DFT (PBEsol) gives sodium azide (space group R-3m) an average high-frequency dielectric constant of 2.346, a directionally averaged long-wavelength refractive index of 1.532 and a n_e − n_o of 0.428. In the lab, it shows an electronic permittivity of 2.2, a refractive index of 1.38 (in the basal plane) and a size of the birefringence of 0.36 (at 589 nm).

DFT (LDA) gives AlSiTi (space group Cmcm) an average DOS within approximately ±0.2 eV of the Fermi level of 0.453 states/eV per atom.

GW (G0W0@HSE06) predicts that CuPt-ordered AlAs₂Ga (space group R3m) (+0.75% isotropic strain within the (0001) plane) has a theoretical band-gap energy of 1.94 eV.

DFT (PBEsol) predicts that C₂GeSn₃ (space group Imm2) has a lowest optical phonon frequency at Γ (imaginary shown as negative) of 53.17 1/cm.

HSE03 predicts that AgLu₂Zr₂ (space group I4/mmm) has an average DOS within approximately ±0.2 eV of the Fermi level of 1.211 states/eV per atom.

MACE-MPA-0 (machine-learned potential) predicts that GeLuNO₂ (space group Imma) has a heat of formation of -1.88 eV/atom.

TPSSh gives NaCdGaTe3 (space group Cm) a theoretical lowest direct bandgap of 1.277 eV.

DFT (PBEsol) predicts that AlCu₆Ge (space group P-6m2) has a lowest optical phonon frequency at Γ (imaginary shown as negative) of 108.8 1/cm, a phonon-limited basal-plane resistivity at 300 K of 6.931 uOhm cm, a 300 K lattice-scattering resistivity along c of 5.386 uOhm cm, a λ_ep of 0.288 and an electron mean free path (EMFP) at 300 K of 14.07 nm.

SG4 predicts that AgMgPt₆ (space group Fm-3m) has a volume of 15.1 Å³/atom.

DFT (r2SCAN) gives NaCl-type strontium oxide a lattice parameter along the a axis of 5.169 Å, a ρ_calc of 4.982 g/cc, an average nearest-neighbor distance of 2.585 Å, a min. O–1NN distance of 2.585 Å and a largest O–ligand distance in the first coordination shell of 2.585 Å. In experiments on it, a = 5.16 Å (powder, X-ray diffraction) and the density is 4.99 g/cm³ (rock salt, 300 K, X-ray density).

DFT (r2SCAN) gives LaMo₂NSi₂ (space group I4/mmm) a heat of formation of -0.67 eV/atom.

BEEF-vdW predicts that CGa₂O (space group R-3m) has a volume of 11.5 Å³/atom.

DFT (PBEsol) gives Se₂Sr₃Te (space group P-3m1) a c13 of 29.24 GPa, a c33 of 67.10 GPa, a c44 of 35.01 GPa, a VRH Poisson's ratio of 0.239, a v_L (polycrystal) of 4.016 km s⁻¹ and a transverse wave speed c_T in a polycrystalline solid of 2.353 km s⁻¹.

DFT (r2SCAN) predicts that HgSe₃TeZn₃ (space group R3m) has a heat of formation of -0.61 eV/atom.

vdW-DF-cx predicts that Ba₂CuMoN (space group P4/mmm) has a theoretical band-gap energy of 0.00 eV.

MACE-MPA-0 (machine-learned potential) gives CoNi₃Si₈ (space group Pm-3m) (-1.5% strain applied along the [110] axis) an energy difference ΔE with respect to the unstrained lattice of 1.616 meV/atom and a σ_uniaxial (tensile > 0) of -2.572 GPa.

PET-OMat-S (machine-learned potential) predicts that HfInNb (space group I4mm) has a lowest optical phonon frequency at Γ (imaginary shown as negative) of 135.0 1/cm.

DFT (r2SCAN) gives Mo₄Ti₃ (space group R-3m) a ρ_calc of 7.917 g/cc, an average nearest-neighbor distance of 2.630 Å, a lattice parameter along the a axis of 4.470 Å, a lattice parameter c of 19.18 Å and a mean bond length between the Ti site and its 14 nearest neighbours of 2.923 Å.

r2SCAN+D4+SOC gives AgRbS₂Zn (space group C2/c) a volume of 23.6 Å³/atom.

PET-MAD-S 1.6 (machine-learned potential) predicts that AlAuS₂ (space group R-3m) has a lowest optical phonon frequency at Γ (imaginary shown as negative) of 86.36 1/cm.

HISS predicts that Fe₄HfMg (space group F-43m) has a magnetic moment of 1.72 μB per atom.

M06-2X gives Al₄AsP₂Sb (space group Amm2) (-1.5% isotropic strain within the (001) plane) a theoretical lowest direct bandgap of 3.427 eV.

r2SCAN+D3(BJ)-ATM predicts that β-aluminum titanate (space group Cmcm) has a theoretical band-gap energy of 3.47 eV.

DFT (PBEsol) gives Cd₄HgMgSe₅Te (space group Cm) (remark: without LO-TO splitting) a highest optical phonon frequency at Γ of 280 1/cm.